{"formula": "Hf2VS3Se3", "sg": "R3", "xc": "rVV10", "magnetization M [μ_B/atom]": 0.1}
{"formula": "BaGaAs", "sg": "P3m1", "xc": "PET-OMAD-S (machine-learned potential)", "formation energy per atom [eV per atom]": -0.7}
{"formula": "PtS2SeSnTe", "sg": "C2/m, monoclinic", "case": "+2.4% uniaxial deformation along [010]", "xc": "r2SCAN+D3(BJ)-ATM+SOC", "calculated electronic band gap [eV]": 0.5}
{"formula": "Pt3S2", "sg": "R32, rhombohedral", "xc": "HISS", "density of states within about 0.2 eV of the Fermi energy [states/eV per atom]": 0.268, "elastic constant C11 [GPa]": 237.5, "elastic constant C12 [GPa]": 146.2, "elastic constant C13 [GPa]": 104.0, "elastic constant C33 [GPa]": 314.1, "elastic constant C44 [GPa]": -17.78}
{"formula": "HfSn3S5Se3", "sg": "R3m", "xc": "HSE06", "volume per atom [Å3/atom]": 25}
{"formula": "NiAg8", "sg": "I4/mmm", "xc": "r2SCAN", "calculated electronic band gap [eV]": 0.0}
{"formula": "BiCaO3", "sg": "R3, rhombohedral", "xc": "SevenNet-0 (machine-learned potential)", "bulk modulus K [GPa]": 82}
{"formula": "BaLu2Se5Zn", "sg": "I4/mcm, tetragonal", "xc": "r2SCAN", "volume per atom [Å3/atom]": 25}
{"formula": "B7N5P2", "sg": "I-4m2, tetragonal", "xc": "vdW-DF-cx", "remark": "doubtful", "reciprocal of the direction-averaged inverse hole effective mass [m_0]": 0.439}
{"formula": "CaH6IrLi", "sg": "F-43m, cubic", "xc": "WC", "CBM effective mass [m_0]": 0.50}
{"formula": "CdLiSb", "sg": "P6_3mc, hexagonal", "xc": "PET-OMat-S (machine-learned potential)", "formation energy per atom [eV per atom]": -0.3}
{"formula": "V3Mo2", "sg": "R-3m", "case": "at 12 GPa", "xc": "r2SCAN", "lattice parameter a [Å]": 4.177, "lattice parameter c [Å]": 13.35, "mass density [g cm⁻³]": 8.513, "average nearest-neighbor distance ⟨d_NN⟩ [Å]": 2.558, "min. V–1NN distance [Å]": 2.553, "first-shell V bond distance (max.) [Å]": 3.001}
{"formula": "BiLiRhY", "sg": "F-43m, cubic", "xc": "PBEsol", "formation energy per atom [eV per atom]": -0.7}
{"formula": "GaRh2Zn", "sg": "P4/mmm, tetragonal", "xc": "RPA@r2SCAN", "formation energy per atom [eV per atom]": -0.6}
{"formula": "Ga2TaBiO8", "sg": "Cmmm", "xc": "PBEsol", "formation energy per atom [eV per atom]": -1.8}
{"formula": "BeCdHg2Te4", "sg": "I-4, tetragonal", "xc": "r2SCAN", "volume per atom [Å3/atom]": 32}
{"formula": "Bi2SnZn", "sg": "I-42d, tetragonal", "xc": "PET-OMat-S (machine-learned potential)", "remark": "without LO-TO splitting", "highest-frequency Γ mode without LO–TO splitting [cm^-1]": 160}
{"formula": "Mg2SiGeAs4", "sg": "I-4", "xc": "LMBJ", "reciprocal of the direction-averaged inverse hole effective mass [m_0]": 0.300}
{"formula": "Cd5SeTe4", "sg": "R3m", "xc": "Stillinger-Weber (force field)", "volume per atom [Å3/atom]": 33}
{"formula": "Hg2SeTe2Zn", "sg": "Imm2, orthorhombic", "xc": "SOGGA11", "remark": "without LO-TO splitting", "highest-frequency Γ mode without LO–TO splitting [cm^-1]": 173}
{"formula": "Rh5Ti", "sg": "Cmmm, orthorhombic", "case": "-2% uniaxial deformation along [001]", "xc": "PBEsol", "lowest Γ-point phonon frequency excluding acoustic modes (imaginary reported as negative) [cm^-1]": 137.6}
{"formula": "BaO4Pb3", "sg": "I4mm, tetragonal", "case": "in the SrPb3O4 lattice", "xc": "r2SCAN", "lowest Γ-point phonon frequency excluding acoustic modes (imaginary reported as negative) [cm^-1]": 62.41}
{"formula": "VW", "sg": "Cmmm, orthorhombic", "case": "in the TaW lattice", "xc": "r2SCAN", "density of states within about 0.2 eV of the Fermi energy [states/eV per atom]": 1.161, "avg. Fermi velocity v_F [10⁵ m/s]": 3.948, "directionally averaged bare plasma frequency [eV]": 6.133, "orientation-averaged ρλ product [10⁻¹⁶ Ω m²]": 6.638}
{"formula": "brownmillerite In2O5Sr2", "sg": "Ima2, orthorhombic", "case": "-1.2% (100) biaxial strain", "measured": "unstrained In2O5Sr2 (Ima2): volume = 15.46 Å³/atom (diffraction)", "xc": "PBEsol", "volume per atom [Å3/atom]": 15}
{"formula": "As2In4NSb", "sg": "I-4, tetragonal", "xc": "BEEF-vdW", "volume per atom [Å3/atom]": 28}
{"formula": "Ni3C", "sg": "R-3c", "case": "+2% uniaxial strain along [11-20]", "xc": "MACE-MPA-0 (machine-learned potential)", "remark": "without LO-TO splitting", "highest-frequency Γ mode without LO–TO splitting [cm^-1]": 614}
{"formula": "TaTi2W5", "sg": "I4/mmm, tetragonal", "xc": "r2SCAN", "mass density [g cm⁻³]": 15.45, "average nearest-neighbor distance ⟨d_NN⟩ [Å]": 2.753, "lattice parameter a [Å]": 6.371, "lattice parameter c [Å]": 6.331, "average distance from the Ti site to its 8 nearest neighbors [Å]": 2.753}
{"formula": "AlB2-type titanium diboride", "measured": "band gap = 0 eV (a metal, no gap)", "xc": "sX-LDA", "calculated electronic band gap [eV]": 0.0}
{"formula": "NiSiTi", "sg": "F-43m, cubic", "xc": "PBEsol", "reciprocal of the direction-averaged inverse hole effective mass [m_0]": 1.143, "Voigt–Reuss–Hill shear modulus [GPa]": 100.1, "modulus of elasticity (Hill average) [GPa]": 251.2, "elastic constant C11 [GPa]": 288.4, "elastic constant C12 [GPa]": 111.5}
{"formula": "sodium yttrium oxide", "sg": "I4_1/amd, tetragonal", "xc": "HSE06+BSE", "refractive index n at 589 nm with electron-hole interaction": 2.027}
{"formula": "Ga4As3Sb", "sg": "I-42m", "xc": "AM05", "formation energy per atom [eV per atom]": -0.3}
{"formula": "Ag3Au", "sg": "I4/mmm, tetragonal", "case": "-3% (001) biaxial strain", "xc": "EAM (force field)", "lowest Γ-point phonon frequency excluding acoustic modes (imaginary reported as negative) [cm^-1]": 95.12}